According to DFT-PBE, ordered PtGe0.5Si0.5 (P4/mmm) (at 8 GPa) (remark: doubtful) has a lattice parameter c of 6.778 Å.

According to HSE06@PBE, ordered In0.75Ga0.25P (P-43m) (+2.4% biaxial strain in the (111) plane) has a calculated band gap of 0.91 eV. As measured, In0.75Ga0.25P (P63mc) has a band gap of 1.6 eV (nanostructure, 10 K, photoluminescence assigned to band-to-band emission).

According to DFT (LDA), NbMo3S8 (P-6m2) (remark: doubtful) has a mean density of states in a window of roughly ±0.4 eV centred on EF of 0.186 states/eV per atom.

According to DFT-PBE, L12 AuCu3 (Pm-3m) (-1.6% biaxial strain in the (001) plane) has a mean density of states in a window of roughly ±0.2 eV centred on EF of 0.289 states/eV per atom, an E_strained − E_unstrained of 2.875 meV per atom and an average of the two in-plane principal stresses (tension taken as positive) of -2.445 GPa.

At the DFT-PBEsol level, Ba2Bi2O2Se3 (C2/m) (+1.5% uniaxial strain along [010]) shows a d_max from Ba to its first coordination shell of 2.624 Å and an average strain perpendicular to the loading direction of -0.433 %.

According to DFT-PBEsol, GeSi4C4Sn (Imm2) (+1.5% biaxial strain in the (001) plane) has a calculated band gap of 0.00 eV.

At the optB88-vdW level, Ta5V2C6Si (R3m) shows a calculated band gap of 0.00 eV.

According to PET-OMat-S (machine-learned potential), Cr2AlNbSe6 (R3) (+0.75% biaxial strain in the (0001) plane) has an E_strained − E_unstrained of 0.789 meV per atom and an average of the two in-plane principal stresses (tension taken as positive) of 0.786 GPa.

At the revPBE+D3(BJ) level, K4CdP2 (R-3m) (+2% uniaxial strain along [0001]) shows an average volume per atom of 35.3 Å³/atom.

According to DFT-PBEsol, Fe3SO6 (R3) (at 15 GPa) has a mean density of states in a window of roughly ±0.2 eV centred on EF of 0.836 states/eV per atom, a spin polarisation in the vicinity of the Fermi level of -36.16 % and a largest local magnetic moment (spin contribution) of 3.401 Bohr magnetons.

At the DFT (r2SCAN) level, ZnIn2PbO6 (P-6m2) shows a heat of formation of -1.36 eV atom⁻¹.

According to DFT (r2SCAN), CdSb (cadmium antimonide) (Pbca) has an average volume per atom of 29.4 Å³/atom. In the lab, it shows a volume of 28.46 Å³/atom (diffraction).

At the DFT-PBE level, Pd3HgCd3Sn (Pm) shows an a-axis length of 5.766 Å, a length of lattice vector b of 4.495 Å, a lattice parameter c of 6.070 Å, a density of 10.58 g/cm3, a mean nearest-neighbour distance of 2.794 Å and a lattice parameter β (conventional cell) of 103.3 degrees.

At the DFT-PBEsol level, tetragonal lead titanate shows an a-axis length of 3.875 Å, a density of 7.998 g/cm3, a mean nearest-neighbour distance of 1.999 Å, a distance from lead to the closest atom in its first coordination shell of 2.509 Å and a d_max from Pb to its first coordination shell of 2.782 Å. Experimentally, it has a = 3.896, c = 4.136 Å (tetragonal perovskite type) and a density of 7.9 g/cm³ (single crystal).

At the PET-OMAD-S (machine-learned potential) level, SrAg4AsSb (R3m) shows an average volume per atom of 21.2 Å³/atom.

According to rVV10, Ga2B2N3As (Pmm2) has an a-axis length of 3.102 Å, a length of lattice vector b of 7.036 Å, a lattice parameter c of 5.429 Å, a density of 3.896 g/cm3, a mean nearest-neighbour distance of 1.728 Å and a distance from boron to the closest atom in its first coordination shell of 1.483 Å.